Compound; Space group; Case; Method; Result; experiment
rhombohedral Ga5As2Sb3; R3m; (11-20) facet, slab thickness = 4.2 Å; DFT-PBEsol; electron affinity 3.87 eV; -
tetragonal NbSiAs; P4/nmm; (100) facet, slab thickness = 10.4 Å; r²SCAN+D3(BJ)-ATM; density of states within about 0.2 eV of the Fermi level 0.372 states/eV per atom; -
tetragonal TaRb3O8; I-42m; -; DFT (LDA); volume 15.3 Å³ per atom; volume = 16.76 Å³/atom (diffraction)
GaP; -; (110) facet, slab thickness = 3.9 Å; HSE06@PBE; computed smallest direct gap 2.881 eV; bulk GaP (F-43m): smallest direct gap = 2.78 eV (298 K, at zone centre)
Co3Pd; Imm2; (100) surface, 3.9 Å film; DFT-PBEsol; "mean distance to the nearest neighbour 2.350 Å; distance between the film's outermost nuclei 2.844 Å; shortest distance between two atoms 2.225 Å"; -
CoPd; Pmmm; (110) surface, 4.2 Å film; DFT-PBEsol; surface energy 1.88 J/m²; -
tetragonal BiCuAu; P4/nmm; (100) facet, slab thickness = 10.5 Å; DFT-PBEsol; work function 4.56 eV; -
ZrRu2; P63/mmc; (10-10) surface, 8.9 Å film; DFT-PBEsol; density of states within about 0.2 eV of the Fermi level 1.417 states/eV per atom; -
orthorhombic AlGa2AsSb2; Imm2; -; DFT-PBEsol; lowest optical phonon at the zone centre (negative if imaginary) 50.27 cm⁻¹; -
monoclinic Ga6P3Sb2As; C2; (100) facet, slab thickness = 18.4 Å; DFT-PBEsol; computed smallest direct gap 0.720 eV; -
rhombohedral Pd4Y3; R-3; silver incorporated on the palladium sublattice (site 2 of 3), 1 out of 16; MACE-MPA-0 (machine-learned potential); substitution energy 0.98 eV; -
γ-GaSe; R3m; sheet, 2 layers; HSE06@PBE; ionization energy 5.84 eV; GaSe (P-6m2): ionisation energy = 5.4 eV (ultraviolet photoemission in ultrahigh vacuum)
cubic ScN; -; -; DFT (r2SCAN); "longitudinal speed of sound in a polycrystal 10.10 km/s; transverse speed of sound in a polycrystal 6.266 km/s; elastic Debye temperature 912.1 K"; Debye temperature = 721 K
GeSi2N4; Imma; neutral N vacancy (next to 1 Ge and 3 Si), 28-atom cell, from the pure elements; PET-OMat-S+D3(BJ) (machine-learned potential); formation energy 3.83 eV; -
orthorhombic TiZrSrBaO6; Pmm2; -; MACE-MPA-0 (machine-learned potential); volume 14.1 Å³ per atom; -
monoclinic Hf2GeSiO8; C2/m; -; DFT (r2SCAN); mean distance from Hf to its 6 nearest neighbours 2.054 Å; -